Simulation summary

BaNi₃Si [P4/nmm] by SevenNet-0 (machine-learned potential) => stiffness matrix element C44 29.55 GPa, Poisson's ratio from the Hill-averaged bulk and shear moduli 0.344, longitudinal wave velocity of the polycrystalline aggregate 4.558 km s⁻¹, isotropic aggregate VS 2.220 km s⁻¹, Debye temperature (elastic) 283.5 K
silver tricyanomethanide (AgC₄N₃) [Ima2], P = 2 GPa by MS1 (remark: doubtful) => orientationally averaged effective hole mass (harmonic average) 2.385 m₀
TaNi₇ [P6̄m2] by PBEsol+SOC => DOS near EF (about ±0.2 eV) 1.377 states/eV per atom
In₂Ga₃N₂Sb₃ [R3m] by PBEsol => ΔHf 0.2 eV atom⁻¹
ordered Ba₀.₂₅Ca₀.₇₅S [P4/mmm] by r2SCAN => B0 54 GPa
WTa₂VC₃ [R3m] by RPA@r2SCAN => ΔHf -0.5 eV atom⁻¹
MoRuSi [P-6m2] by MACE-MPA-0 (machine-learned potential) => G_Hill 74.28 GPa, Hill Young's modulus EH 207.2 GPa, stiffness matrix element C11 489.4 GPa, stiffness matrix element C12 349.7 GPa, stiffness matrix element C13 202.1 GPa, stiffness matrix element C33 482.6 GPa
Hg₄Zn₄SeSTe₆ [P1], +1.2% (001) biaxial strain by PET-OMat-S (machine-learned potential) => energy difference ΔE with respect to the unstrained lattice 1.761 meV per atom, direction-averaged in-plane stress σip (positive for tension) 0.778 GPa
Co8BC3 [C2/m], no spin by PBEsol => atomic volume 9 A^3/atom
GeBiSbS₄, two-dimensional structure by r2SCAN => orientationally averaged effective hole mass (harmonic average) 1.021 m₀
Np [P4/nmm], +2% biaxial strain in the (001) plane by r2SCAN => atomic volume 19 A^3/atom [experiment: unstrained Np (Pnma): volume 19.22 Å³/atom (diffraction)]
MgCdSSe [R3m], -1.5% [0001] uniaxial strain by DD-r2SCANH => computed min. direct gap 2.937 eV